CsLaP4O12 [P21] | PBE | V/N: 17.0 Å³/atom; vs observed: volume 16.23 Å³/atom (293 K, diffraction)